Computed values

Formula, Symmetry, Method, Volume [Å³ per atom], measured
AuBeF7, #143, r2SCAN+rVV10, 14.2, -
KRuO4 (potassium perruthenate), #88, r2SCAN meta-GGA, 16.8, volume = 17.03 Å³/atom (diffraction)
Y10Rh3Pd27, I4/m, DFT (PBEsol), 16.6, -
Mg8ZrHg7, Pmm2, r2SCAN meta-GGA, 20.6, -
Bi6Se, R-3m, r2SCAN+D4, 34.5, -
half-Heusler TiNiGe, F-43m, r2SCAN+rVV10, 14.7, -
V2Ni2AgNaO8, #11, r2SCAN+rVV10, 11.3, -
K2MgTiO4, Pca21, r2SCAN+rVV10, 15.7, -